First-principles data

* AgCdO2 (R-3m): SevenNet-l3i5 (machine-learned potential) cell volume per atom 14 Å^3/atom
* monoclinic Al3InN4 (Cm), +0.75% uniaxial strain along [010]: PET-OMat-S (machine-learned potential) cell volume per atom 12 Å^3/atom
* SrHfO2 (R3m): r²SCAN (remark: doubtful) cell volume per atom 19 Å^3/atom
* tetragonal Li2BiAsO6 (P4/m): r²SCAN cell volume per atom 11 Å^3/atom
* hexagonal B6N5P (P-62m): rev-vdW-DF2 cell volume per atom 10 Å^3/atom
* rhombohedral yttrium orthoaluminate (YAlO3) (R-3c): optB88-vdW cell volume per atom 10 Å^3/atom; vs experiment: YAlO3 (P63/mmc): volume 12.34 Å³/atom (diffraction)
* tetragonal Ba2TiSnO6 (P4/mmm): AM05 cell volume per atom 13 Å^3/atom
* NaLiZnO2 (I4mm), at 7.5 GPa: RPBE cell volume per atom 12 Å^3/atom
* tetragonal YSi2NbO8 (I-4m2): MACE-MPA-0 (machine-learned potential) cell volume per atom 12 Å^3/atom
* trigonal Cd3SnSe3Te (P3m1): PBEsol+D3(BJ) cell volume per atom 30 Å^3/atom
* SiO2 (P6222), -3% biaxial strain in the (0001) plane: GGA-PBEsol cell volume per atom 13 Å^3/atom; vs experiment: unstrained SiO2 (P6222): volume 13.23 Å³/atom (diffraction)
* huanzalaite (magnesium tungstate), -3% biaxial strain in the (010) plane: r²SCAN cell volume per atom 11 Å^3/atom; vs experiment: unstrained MgWO4 (P2/c): volume 11.00 Å³/atom (diffraction)
* orthorhombic disilicon dinitride oxide (Si2N2O) (Cmc2_1), at 16 GPa: PET-OMAD-S (machine-learned potential) cell volume per atom 10 Å^3/atom; vs experiment: Si2N2O (Cmc21) at ambient pressure: volume 11.76 Å³/atom (diffraction)
* tetragonal FePt2Ni (P4/mmm): PET-OMat-S (machine-learned potential) cell volume per atom 13 Å^3/atom
* tetragonal Nb2Ti3N5 (I4/mmm): GGA-PBEsol cell volume per atom 10 Å^3/atom
* cubic RbO4Cl (F-43m), +1.2% biaxial strain in the (001) plane: PET-OMAD-S (machine-learned potential) cell volume per atom 19 Å^3/atom; vs experiment: unstrained RbO4Cl (F-43m): volume 18.65 Å³/atom (diffraction)
* orthorhombic Ni5Si3 (Cmmm): TPSS cell volume per atom 11 Å^3/atom
* Y3Al2 (P42/mnm), +2.4% uniaxial strain along [001]: SevenNet-l3i5 (machine-learned potential) (remark: doubtful: this method may have relaxed the cell to another structure than the given one) cell volume per atom 26 Å^3/atom
* hexagonal In2GaAlO6 (P-6m2), +2% biaxial strain in the (0001) plane: r²SCAN cell volume per atom 11 Å^3/atom
* monoclinic barium bismuthate (C2/m), +0.5% uniaxial strain along [010]: GGA-PBE cell volume per atom 17 Å^3/atom; vs experiment: unstrained BaBiO3 (C2/m): volume 16.51 Å³/atom (diffraction)
* orthorhombic Ga2PAs (Pmn2_1), -1% biaxial strain in the (001) plane: GFN1-xTB (tight binding) cell volume per atom 23 Å^3/atom
* delta-Ni2Al3 (P-3m1): GGA-PBEsol cell volume per atom 13 Å^3/atom
* ScLuTa2O8 (P2): SCAN (remark: doubtful: the cell isn't fully relaxed) cell volume per atom 12 Å^3/atom
* monoclinic Ga4N2PAs (Pm), +2.4% biaxial strain in the (010) plane: PET-OMat-S (machine-learned potential) cell volume per atom 17 Å^3/atom
* orthorhombic TaNb (Cmmm): DFT-LDA cell volume per atom 17 Å^3/atom
* rhombohedral Ge9Si5 (R3m), -1.6% biaxial strain in the (0001) plane: GFN1-xTB (tight binding) cell volume per atom 23 Å^3/atom
* tetragonal Ge3Si (P-4m2), +1% uniaxial strain along [001]: Tersoff (force field) cell volume per atom 22 Å^3/atom
* orthorhombic Fe2Ru3Ni3 (Pmmm): GGA-PBEsol cell volume per atom 12 Å^3/atom
* wurtzite GaN (P63mc), +0.8% biaxial strain in the (10-10) plane: Tersoff (force field) cell volume per atom 11 Å^3/atom; vs experiment: unstrained GaN (P63mc): volume 11.52 Å³/atom (diffraction)
* otavite (cadmium carbonate) (R-3c), +1.5% biaxial strain in the (10-10) plane: GGA-PBE cell volume per atom 12 Å^3/atom; vs experiment: unstrained CdCO3 (R-3c): volume 11.39 Å³/atom (diffraction)
* orthorhombic HfTiZr2O8 (C222): MACE-MPA-0 (machine-learned potential) cell volume per atom 14 Å^3/atom
* monoclinic zirconium titanate (ZrTiO4) (P2/c), -1% biaxial strain in the (010) plane: GGA-PBE cell volume per atom 13 Å^3/atom